tetragonal TiBe12, (321) surface by DFT-r2SCAN -> surface formation energy 2.59 J/m2
Na2HgO2 [I4/mmm] by DFT-HSE06 -> volume 15.6 Å3/atom [measured: volume 15.49 Å³/atom (diffraction)]
IrSb2C3O3F13 [P-1] by r2SCAN+rVV10 -> formation energy per atom -1.91 eV/atom
Ga3AlP4 [I-42m], silver replacing aluminum by the study of a defect (r2SCAN, against HSE06's band edges, with one trapped carrier's self-interaction removed) -> defect formation energy E_f (E_F at midgap, most favorable chemical potentials) 1.58 eV, ΔH_f of the defect at E_F = E_VBM + E_g/2 on its energetically preferred site, in its most favorable growth limit 1.58 eV
Zr10In3Sb3 [Fmm2] by DFT-r2SCAN -> formation energy per atom -0.61 eV/atom
Ti2Fe3Ir [P6_3/mmc] by DFT-r2SCAN -> magnetic moment 0.89 μB per atom
Sc3ReSi3 [Pnma] by DFT-r2SCAN -> bulk modulus B 128 GPa
PdZnIn [Cmcm], (130) surface by DFT-r2SCAN -> work function Φ 4.22 eV